beta-HfB<sub>2</sub>O<sub>5</sub> was studied in AM05, where its volume equals 8.5 Å3/atom.
Within PET-OMATPES (a learned potential that was trained on r2SCAN), at its own relaxed structure and not DFT's, LBO (lithium triborate) [Pna2<sub>1</sub>, orthorhombic] is found to have a volume of 8.8 Å3/atom. As measured, LiB3O5 (Pna21) has a volume of 8.98 Å³/atom (123 K, diffraction).